Simulation summary

## TaVSe₄ [Cmmm]
PET-OMat-S (machine-learned potential) results
formation energy: -0.6 eV per atom

## tetragonal BaPbO3 [I4/mcm]
GGA-PBEsol results
volume: 16 Å³ per atom
experiment: BaPbO3 (C2/m): volume = 15.47 Å³/atom (diffraction)

## SiGe [P2₁/m], neutral Si_Ge center (next to 1 Ge and 3 Si), +2% equibiaxial strain in (001) ∥ cubic {110}, supercell size: 64 atoms, μ at the Ge-rich limit
r²SCAN results
remark: doubtful: it includes the strain energy of another functional's geometry
formation energy: 0.0 eV

## orthorhombic magnesium silicon nitride(100), film thickness 7.9 Å
GGA-PBE results
computed band gap: 2.2 eV
experiment: bulk MgSiN2 (wurtzite-type superstructure, orthorhombic, Pna21): band gap = 5.6 eV (powder, X-ray absorption and emission spectroscopy)

## GeSn₃O₈ [R3m]
HSE results
computed band gap: 3.5 eV

## Sc2InN3 [Immm], (010) surface, 4.6 Å film
r²SCAN results
mean distance to the nearest neighbour: 2.192 Å
distance between the film's outermost nuclei: 2.456 Å
shortest distance between two atoms: 2.149 Å

## TaZrC₂(110) [P4/mmm], film thickness 9.1 Å
GGA-PBEsol results
work function: 3.6 eV

## InAgHf₄(100) [C2/m], film thickness 5.8 Å
GGA-PBE results
mean distance to the nearest neighbour: 2.983 Å
distance between the film's outermost nuclei: 3.698 Å
shortest distance between two atoms: 2.974 Å

## KF [Fm-3m], (001) surface, 21.3 Å film
GGA-PBEsol results
mean distance to the nearest neighbour: 2.636 Å
distance between the film's outermost nuclei: 18.56 Å
shortest distance between two atoms: 2.620 Å

## Hf₃SeS₄Te, freestanding sheet
GGA-PBE results
electron affinity: 4.9 eV

## AlIn₅As₆ [Cm], P_As center (site 5 of 6), substituted fraction x = 1/18
GGA-PBEsol results
lattice constant a: 14.09 Å
lattice constant b: 4.240 Å
lattice constant c: 12.02 Å
mean distance from the doped site to its 4 nearest neighbours: 2.511 Å
change in volume per atom: -0.613 %

## AlPt₂Mg₃ [Fd-3m], Cu_Pt center, substituted fraction x = 1/8
GGA-PBE results
remark: doubtful: it includes the strain energy of another functional's geometry
substitution energy: 1.8 eV

## MoAsBr, Cl substituting for Br in a sheet, 1 in 12
GGA-PBEsol results
remark: doubtful
electron affinity: 5.3 eV

## Mo₅W₂ [C2/m]
PET-OMAD-S (machine-learned potential) results
remark: without LO-TO splitting
highest zone-center phonon: 243 cm⁻¹

## ZnMg₃S₃Se [Pmm2]
PET-OMat-S (machine-learned potential) results
volume: 23 Å³ per atom

## ZnHg₄S₅(11-20) [R3m], film thickness 4.2 Å
r²SCAN+D3(BJ) results
ionization energy: 5.9 eV

## Cs2TeI6 [Fm-3m]
PW91 results
computed band gap: 1.2 eV
experiment: optical gap = 1.59 eV (UV-vis reflectance)

## SnGeSi2O8 [C2]
r²SCAN results
computed band gap: 4.0 eV

## zinc-blende aluminium arsenide [F-43m]
HSE06+D3(BJ) results
computed widest gap near the Fermi level: 2.122 eV
computed gap between filled and empty levels: 2.122 eV
experiment: band gap = 2.16 eV (approximate)

## Pt₂SSe₃ [Pm], In_Pt center (next to 2 S and 4 Se), 25% In doping
vdW-DF2 results
remark: doubtful: it relaxed to a cell whose proportions differ from the given one's by over 8%
density of states within about 0.4 eV of the Fermi level: 0.356 states/eV per atom

## rock-salt BaTe [Fm-3m], (110) surface, 17.5 Å film
GGA-PBE results
electron affinity: 2.6 eV
experiment: BaTe (cubic, Fm-3m): electron affinity = 1.43 eV (298 K)

## Sn₂MgBr₆ [P-31m]
GGA-PBEsol results
mean electronic relative permittivity: 5.513
long-wavelength refractive index (mean over directions): 2.348

## CoNiGeSi [Pmc21], (010) surface, 17.5 Å film
r²SCAN results
surface energy: 2.2 J/m²

## WGeSi [I4mm], In_Ge center, substituted fraction x = 1/9
GGA-PBE results
remark: doubtful: it includes the strain energy of another functional's geometry
substitution energy: 1.3 eV